DFT results

ThMgCo$_{4}$ (P6$_{3}$mc, no. 186) by r2SCAN → average volume per atom 15.2 A^3/atom
K2NiF4-type K$_{2}$FeF$_{4}$ by r2SCAN → ΔH$_{f}$ -2.77 eV/atom
monoclinic Li$_{2}$ZrO$_{3}$ by HSE06 → computed VBM–CBM gap 5.60 eV [expt.: smallest direct gap 5.5 eV (powder, UV-vis diffuse reflectance)]
(Se$_{6}$)(NH$_{3}$)$_{2}$ (P$\bar{1}$, no. 2) by r2SCAN+D4 → computed VBM–CBM gap 1.65 eV
α-NaAlO$_{2}$ (R$\bar{3}$m, no. 166) by r2SCAN+rVV10 → density 3.65 g cm⁻³, energy above the convex hull of competing phases 5 meV/atom, cohesive energy E$_{c}$ 5.48 eV/atom [expt.: density 3.61 g/cm³ (α-NaFeO2 type, high-pressure form, synthesised at 110 kbar and 900 C)]
CaCu$_{2}$O$_{2}$ (I4$_{1}$/amd, no. 141) by r2SCAN+rVV10 → net magnetic moment μ 0.00 μ_B/atom
NaInSn$_{3}$ (P2/m, no. 10) by r2SCAN → average volume per atom 31.8 A^3/atom
YScGe$_{2}$ (Amm2, no. 38) by r2SCAN → ΔH$_{f}$ -0.91 eV/atom
LiLaTeF$_{2}$ (R$\bar{3}$m, no. 166) by HSE06 → net magnetic moment μ 0.00 μ_B/atom
LiScIr$_{2}$ (Fm$\bar{3}$m, no. 225) by PBE → net magnetic moment μ 0.00 μ_B/atom
Rb2KGaF6 (R3) by r2SCAN → ΔH$_{f}$ -3.04 eV/atom
CuPt$_{3}$O$_{6}$ (Cmmm, no. 65) by r2SCAN → average volume per atom 11.2 A^3/atom
K$_{2}$MgNiF$_{6}$ (P4/mmm, no. 123) by r2SCAN+rVV10 → ΔH$_{f}$ -3.15 eV/atom
Cs$_{2}$As$_{3}$ (Fmmm, no. 69) by r2SCAN → net magnetic moment μ 0.00 μ_B/atom
Rb$_{3}$LiBe$_{2}$F$_{8}$ (P$\bar{3}$m1, no. 164) by evGW0 → computed VBM–CBM gap 12.15 eV
ZrMn$_{5}$Zn$_{3}$Sn (Cm, no. 8) by r2SCAN+rVV10 → net magnetic moment μ 0.00 μ_B/atom
ZrSiP$_{2}$N$_{6}$ (C2/c, no. 15) by GLLB-SC → computed offset of the lowest direct bandgap above the fundamental bandgap with the GLLB-SC functional 0.00 eV
CoAsTe (P2$_{1}$/c, no. 14) by PBEsol → average volume per atom 17.9 A^3/atom
Gd2Cr2C3 (C2/m) by r2SCAN → ΔH$_{f}$ -0.28 eV/atom
CaB2O4 (Pbcn) by r2SCAN → average volume per atom 11.0 A^3/atom [expt.: volume 10.98 Å³/atom (diffraction)]
LaBiOSe$_{2}$ (P2$_{1}$/m, no. 11) by r2SCAN+D4 → ΔH$_{f}$ -1.94 eV/atom
Dy$_{2}$CoCrO$_{6}$ (P2$_{1}$/c, no. 14) by r2SCAN → energy above the convex hull of competing phases 0 meV/atom
geikielite (MgTiO$_{3}$) by r2SCANh → computed VBM–CBM gap 5.02 eV [expt.: band gap 3.7 eV (298 K)]
MnHPO$_{4}$ (Cm, no. 8) by r2SCAN+U → ΔH$_{f}$ -2.14 eV/atom